- Ag3Al (I4/mmm): PBEsol density of states within about 0.2 eV of the Fermi energy 0.295 states/eV per atom, mean carrier speed at the Fermi energy 10.94 10⁵ m/s
- Hf2AuAl3 (R-3m), neutral Al vacancy, 24-atom cell: LDA mean outward relaxation of the nearest neighbours around the defect -0.112 Å, largest displacement magnitude among host-lattice atoms 0.140 Å
- ordered Ge₂.₅Sn₀.₅N₄ (Pm), neutral V_Ge defect (site 1 of 5), 28-atom supercell: LDA net spin magnetic moment per cell 4 μ_B, maximum site-projected spin moment 0.668 μ_B
- BaCaGa₄P₄ (P-3m1): PBE lattice parameter a 3.934 Å, lattice parameter c 17.04 Å
- VCrTe₃ (R-3): PBE cell volume per atom 25 A^3/atom
- (100) B19 TiPt surface (Pmma), film 11.6 angstroms in thickness: PBE work function φ 4.2 eV
- Cs2PtI6 (Fm-3m): CHGNet 0.3.0 (machine-learned potential) cell volume per atom 45 A^3/atom [measured: volume = 40.73 Å³/atom (diffraction)]
- (110) MoGeSi surface (I4mm), film 11.5 angstroms in thickness: r2SCAN density of states within about 0.2 eV of the Fermi energy 0.440 states/eV per atom
- PtGe₂ (Pnnm), As_Ge defect, substituted fraction x = 1/16: SevenNet-0 (machine-learned potential) substitution energy -0.1 eV
- ThRhSi₃ (I4mm): r2SCAN density of states within about 0.4 eV of the Fermi energy 0.338 states/eV per atom
- MnFe₂ (Fmmm): PBE cell volume per atom 11 A^3/atom
- Cu4ICl3 (P-43m): PBEsol cell volume per atom 20 A^3/atom